Simulation summary

C5GeSi4Sn2 in P3m1, #156; rev-vdW-DF2; formation energy per atom: 0.16 eV per atom
GaP in P63/mmc, #194; rev-vdW-DF2; calculated Eg (direct): 0.856 eV [experiment: GaP (zincblende, F-43m): smallest direct gap 2.78 eV (300 K, at zone centre)]
AlAs2B in Amm2, #38; r2SCAN+rVV10; density of states within about 0.4 eV of the Fermi energy: 0.081 states/eV per atom
Mg3Sb2 in Pn-3m, #224; SevenNet-0 (machine-learned potential); mean atomic volume: 29.2 Å³ per atom [experiment: Mg3Sb2 (P-3m1): volume 26.18 Å³/atom (diffraction)]
GaAl3N4 in P3m1, -1.5% biaxial strain in the (0001) plane, other dimensions held; PBEsol; static dielectric constant κ: 8.7
CNNbTa in P4/mmm, #123, +2.4% biaxial strain in the (100) plane, other dimensions held; WC; calculated electronic band gap: 0.00 eV
LiAgCl2 in R-3m; PET-MAD-S 1.6 (machine-learned potential); mean atomic volume: 19.3 Å³ per atom
CuAgBr2 in R3m; GFN1-xTB (tight binding); calculated electronic band gap: 2.13 eV
CGeSi2 in P-4m2, #115; SevenNet-0 (machine-learned potential) (remark: doubtful: it relaxed to a cell whose proportions differ from the given one's by over 8%); formation energy per atom: 0.16 eV per atom
BiFeO3 in R3m, #160; r2SCAN; magnetization M: 0.00 μB per atom [experiment: BiFeO3 (perovskite): saturation moment per atom 0.01 μB (in a saturating field, 5 K, weak ferromagnetism of canted antiferromagnet, epitaxial film, SQUID magnetometry)]
N8SiTi5 in F-43m, #216, -1% biaxial strain in the (001) plane; PET-MAD-S 1.6 (machine-learned potential); mean atomic volume: 10.3 Å³ per atom
Hf2YZr in Pmm2, #25, +3.6% uniaxial strain along [001]; PBEsol; calculated electronic band gap: 0.00 eV
ordered In0.5Sc0.5N in P3m1, #156; PBE (remark: doubtful); direction-averaged hole mass mh (harmonic mean): 0.582 m_e
BrRb in Pm-3m, #221, +1% biaxial strain in the (001) plane; LDA; ρ_calc: 4.334 g/cm³; average nearest-neighbour interatomic distance: 3.453 Å; shortest Rb–neighbor distance in the first coordination shell: 3.453 Å; maximum first-shell Rb–neighbour separation r_max: 3.453 Å; ε⊥ (normal to the (001) plane): -0.503 % [experiment: unstrained BrRb (face-centred cubic, Fm-3m): density 3.35 g/cm³]
MoO5V in P4/n, #85, +1.2% shear strain between [001] and [110]; r2SCAN; magnetization M: 0.14 μB per atom
fluorite-type PtSn2 in Fm-3m, #225; rev-vdW-DF2; density of states within about 0.2 eV of the Fermi energy: 0.379 states/eV per atom; mean carrier speed at the Fermi energy: 8.697 10⁵ m/s